HSE06 run on tetragonal Mg2Zn3Te5 (I-4m2, tetragonal) finished: calculated band gap = 2.5 eV
r2SCAN+rVV10 run on tetragonal RhPdNi2Ge2 (P4mm, tetragonal) finished: calculated band gap = 0.0 eV
HSE06 run on tetragonal Rb2SrCdAs2 (P-4m2, tetragonal) finished: calculated band gap = 1.1 eV
r²SCAN run on tetragonal Ti3NbW2Al2 (I4mm, tetragonal) finished: calculated band gap = 0.0 eV
v2-sregTM run on Sc2InAlN4 (C2/m) finished: calculated band gap = 1.7 eV
LDA run on half-Heusler LiCdP (F-43m, cubic) finished: calculated band gap = 0.7 eV [experiment: band gap = 1.3 eV (half-Heusler)]
LDA run on trigonal HgSiAsH (P3m1, trigonal) finished: calculated band gap = 1.0 eV
SCAN run on orthorhombic Rb2Li2TeSe (Imma, orthorhombic) finished: calculated band gap = 2.8 eV
GW (G0W0 from r2SCAN) run on tetragonal CdHgTe2 (P-4m2, tetragonal), superlattice with a 1 + 1 repeat finished: calculated band gap = 0.5 eV
r2SCAN+rVV10 run on Na2LaScTe4 (P2/m) finished: calculated band gap = 1.3 eV
vdW-DF-C09 run on orthorhombic Cu2InGaSe2S2 (Fmm2, orthorhombic), [010] axis strained uniaxially by -0.75% finished: calculated band gap = 0.2 eV [experiment: Cu2InGaSe2S2 (alloy, I-42d): band gap = 1.56 eV (nanostructure, 295 K, optical absorption)]
HISS+SOC run on trigonal Hg2SeTe (P3m1, trigonal) (remark: doubtful: the k-points may have missed a band edge, or a crossing of bands) finished: calculated band gap = 0.3 eV
rVV10 run on orthorhombic MgGa2O4 (magnesium gallium oxide) (Cmcm, orthorhombic) finished: calculated band gap = 2.9 eV
HSE06 run on tetragonal LaNbO4 (lanthanum orthoniobate) (I41/a, tetragonal), [001] axis strained uniaxially by -1.5% finished: calculated band gap = 5.7 eV [experiment: unstrained LaNbO4 (monoclinic fergusonite, C2/c): band gap = 4.35 eV (powder, UV-vis diffuse reflectance)]
HSE06 run on tetragonal Zn2SnSiP4 (I-4, tetragonal) finished: calculated band gap = 2.0 eV
TM run on rhombohedral LaCuAs2 (R-3m, rhombohedral), fixed LaIrAs2 cell finished: calculated band gap = 0.0 eV